HSE06+D3 gives C₅H₆N₂O₅ [P-1] (remark: doubtful) an electron effective mass m* of 6.17 mₑ.

DFT (r2SCAN) predicts that Mo₃WNb₃ [Fmm2] has a N(E) within ~0.2 eV of EF of 0.590 states/eV per atom.

SevenNet-l3i5 (machine-learned potential) predicts that Ba2AgAuTe2F2 [P-4m2] has a V/N of 26 Å3/atom.

DFT (r2SCAN) predicts that RuLaGeSi [P2₁/m] has a formation energy of -0.9 eV per atom.

DFT (r2SCAN) gives Cu₃Ni₄ [I4/mmm] (-0.75% biaxial strain in the (001) plane) an out-of-plane strain normal to (001) of 0.979 %.

PET-OMAD-S (machine-learned potential) gives IrPtCu2Al2 [Fmm2] (remark: without LO-TO splitting) a maximum zone-center phonon frequency (no LO-TO splitting) of 399 cm-1.

r2SCAN+D3(BJ) predicts that WS₃ [Pbcn] (at 0.5 GPa) has an electron effective mass m* of 0.38 mₑ.

PET-MAD-S 1.6+D3(BJ) (machine-learned potential) gives C10H18Br2N4Te2Sn [P-1] a V/N of 12 Å3/atom.

SCAN+rVV10 gives CaHF [P4222] a median optical transition energy of 9.247 eV and an energy difference ΔE with respect to the F-43m ordered configuration of -8.531 meV/atom.

hybrid DFT (HSE06) predicts that In₄NAs₃ [Pmm2] has a calculated band gap Eg of 0.0 eV.

AM05 predicts that Ga₂Ti₆C [P4/mmm] has a N(E) within ~0.2 eV of EF of 1.036 states/eV per atom.

In the lab, Ca2In (Pnma) at ambient pressure shows a volume of 32.53 Å³/atom (diffraction). PET-OMat-S (machine-learned potential) predicts that Ca2In [Cmcm] (at 1.5 GPa) has a V/N of 31 Å3/atom.

DFT-PBEsol gives Nb₂BaO₆ [Pmma] (-1.6% biaxial strain in the (010) plane) (remark: doubtful: the result may have an error that comes from the set-up or the analysis) an electron effective mass m* of 0.59 mₑ.

MACE-MPA-0 (machine-learned potential) predicts that NiFeSe₂ [Pnnm] has a formation energy of -0.2 eV per atom.

DFT (r2SCAN) gives AgCuF₂ [Pmma] a N(E) within ~0.2 eV of EF of 0.741 states/eV per atom.

When CdSe (P63mc) is measured, the hole mass is 0.6 m_e. mBEEF gives zinc-blende CdSe [F-43m] a hole conductivity effective mass (directional harmonic mean) of 0.266 mₑ.

HSE12s predicts that In₅AlP₄Sb₂ [Cm] has a calculated Eg^dir of 0.640 eV.

DFT (LDA) gives PdNiFe₂ [P4/mmm] a V/N of 12 Å3/atom.

TASK gives CuPtBa₂Sb₂ [P-6m2] (+3% biaxial strain in the (0001) plane) a N(E) within ~0.2 eV of EF of 0.470 states/eV per atom.

TM predicts that Sm3S4 [I-43d] (on the lattice of La3S4) has a largest on-site spin moment of 5.194 μ_B.

DFT-PBEsol gives perovskite ZnKF₃ (-1.2% biaxial strain in the (110) plane) (remark: doubtful) a hole conductivity effective mass (directional harmonic mean) of 1.109 mₑ.

DFT-PBEsol predicts that AgRbC₂ [P4₂/mmc] (on the lattice of CsAgC2) has a G_VRH of 11.09 GPa, a VRH-averaged elastic modulus E of 28.35 GPa, a C11 of 139.8 GPa, a C12 of 1.42 GPa and a C13 of 2.08 GPa.

DFT-PBEsol gives CoNi3Cu2 [P3m1] (+2.4% uniaxial strain along [11-20]) a N(E) within ~0.2 eV of EF of 0.995 states/eV per atom, an electron spin polarization in an energy window around EF of -62.75 %, a largest on-site spin moment of 1.676 μ_B, a strain energy of 4.445 meV/atom and a longitudinal stress in uniaxial tension (+) or compression (−) of 5.314 GPa.

OFR2 predicts that SrCuO2 [Cmcm] (+2% uniaxial strain along [010]) has a magnetic moment of 0.2 μB per atom.